{"formula": "La3TiAs5", "sg": "P6_3/mcm", "xc": "DFT (PBE)", "mean atomic volume [Å³ per atom]": 23.3}
{"formula": "NdPdCd2", "sg": "Cmcm", "xc": "DFT (PBE)", "mean atomic volume [Å³ per atom]": 23.1}
{"formula": "Cr3Hf4S8", "sg": "C2/m", "xc": "r2SCAN meta-GGA", "mean atomic volume [Å³ per atom]": 17.8}
{"formula": "Cs3RbTe6", "sg": "Pm", "xc": "r2SCAN meta-GGA", "mean atomic volume [Å³ per atom]": 45.0}
{"formula": "Zr3O", "sg": "Cmc2_1", "experiment": "Zr3O (R-3c): volume = 17.83 Å³/atom (diffraction)", "xc": "r2SCAN meta-GGA", "mean atomic volume [Å³ per atom]": 18.0}
{"formula": "MnOF", "sg": "P21/c", "xc": "r²SCAN+U", "mean atomic volume [Å³ per atom]": 11.6}
{"formula": "Li2SrSn", "sg": "P6_3mc", "xc": "HSE06 hybrid DFT", "mean atomic volume [Å³ per atom]": 27.4}
{"formula": "Ca2TeSe", "sg": "P4/nmm", "xc": "r²SCAN+rVV10", "mean atomic volume [Å³ per atom]": 29.0}
{"formula": "CeRhAs", "sg": "I41md", "experiment": "CeRhAs (Pnma): volume = 19.92 Å³/atom (diffraction)", "xc": "r2SCAN meta-GGA", "mean atomic volume [Å³ per atom]": 21.0}
{"formula": "Sr2N", "sg": "R-3m", "xc": "r²SCAN+rVV10", "mean atomic volume [Å³ per atom]": 29.3}
{"formula": "NaLiZn2N2", "sg": "P-4m2", "xc": "r2SCAN meta-GGA", "mean atomic volume [Å³ per atom]": 10.9}
{"formula": "Gd2CHF", "sg": "P3m1", "xc": "r2SCAN meta-GGA", "mean atomic volume [Å³ per atom]": 15.1}
{"formula": "W3MoO8", "sg": "P3m1", "xc": "r2SCAN meta-GGA", "mean atomic volume [Å³ per atom]": 11.2}
{"formula": "Li4Mn3F12", "sg": "R-3", "xc": "r²SCAN+U", "mean atomic volume [Å³ per atom]": 10.5}
{"formula": "Cs4Au3F", "sg": "I-4m2", "xc": "r²SCAN+rVV10", "mean atomic volume [Å³ per atom]": 36.1}
{"formula": "CaMgRh2B2", "sg": "P-3m1", "xc": "r2SCAN meta-GGA", "mean atomic volume [Å³ per atom]": 15.3}
{"formula": "GdCr2", "sg": "C2", "xc": "r²SCAN+rVV10", "mean atomic volume [Å³ per atom]": 20.7}
{"formula": "CdMn2O3", "sg": "P-3m1", "xc": "r²SCAN+U", "mean atomic volume [Å³ per atom]": 11.7}
{"formula": "Na2CdH4", "sg": "Ama2", "xc": "r2SCAN meta-GGA", "mean atomic volume [Å³ per atom]": 14.2}
{"formula": "YSc2O4", "sg": "Cmcm", "xc": "DFT (PBE)", "mean atomic volume [Å³ per atom]": 12.1}
{"formula": "double perovskite Cs2NaBiCl6", "experiment": "volume = 31.87 Å³/atom (298 K, diffraction)", "xc": "r2SCAN meta-GGA", "mean atomic volume [Å³ per atom]": 32.2}
{"formula": "HfMnPt2", "sg": "I4/mmm", "xc": "r2SCAN meta-GGA", "mean atomic volume [Å³ per atom]": 16.3}
{"formula": "Zr2PTe2", "sg": "R-3m", "xc": "r2SCAN meta-GGA", "mean atomic volume [Å³ per atom]": 26.1}
{"formula": "LiOH·H2O", "sg": "Pmn2_1", "experiment": "LiH3O2 (C2/m): volume = 7.59 Å³/atom (diffraction)", "xc": "optB86b-vdW", "mean atomic volume [Å³ per atom]": 7.3}
{"formula": "LaMgRh3Si", "sg": "P-6m2", "xc": "r2SCAN meta-GGA", "mean atomic volume [Å³ per atom]": 17.5}
{"formula": "CuSiO3", "sg": "Pmma", "experiment": "CuSiO3 (R-3): volume = 15.50 Å³/atom (diffraction)", "xc": "r²SCAN+D4", "mean atomic volume [Å³ per atom]": 11.3}
{"formula": "EuGdLuO4", "sg": "Pmc21", "xc": "r2SCAN meta-GGA", "mean atomic volume [Å³ per atom]": 14.5}
{"formula": "Mn2TeO6", "sg": "P-31c", "xc": "r2SCAN meta-GGA", "mean atomic volume [Å³ per atom]": 11.1}
{"formula": "Cs4Li2RuP4", "sg": "P-42m", "xc": "r2SCAN meta-GGA", "mean atomic volume [Å³ per atom]": 31.1}
{"formula": "ThSnF6", "sg": "P3", "xc": "r2SCAN meta-GGA", "mean atomic volume [Å³ per atom]": 17.1}
{"formula": "LuHfRu6B", "sg": "F-43m", "xc": "r2SCAN meta-GGA", "mean atomic volume [Å³ per atom]": 14.5}
{"formula": "EuZrN2", "sg": "Fd-3m", "xc": "r2SCAN meta-GGA", "mean atomic volume [Å³ per atom]": 13.9}